DFT results

crystal, symmetry, case, measured, theory, remark, V/N [Å³ per atom]
hexagonal Co2Nb, No. 194, "biaxial ε∥ = -4.5%, (10-10) plane", unstrained Co2Nb (Fd-3m): volume = 12.95 Å³/atom (diffraction), DFT-r2SCAN, doubtful, 12.6
tetragonal Mn2Ta4VW, No. 123, "biaxial ε∥ = +3%, (001) plane", -, GAM, -, 15.9
orthorhombic Co4Ir2MoW, No. 38, -, -, DFT-PBEsol, -, 12.3
NiAs-type MgTe, P63/mmc, +1.5% biaxial strain in the (0001) plane, unstrained MgTe (P63mc): volume = 33.00 Å³/atom (diffraction), TPSS, -, 27.1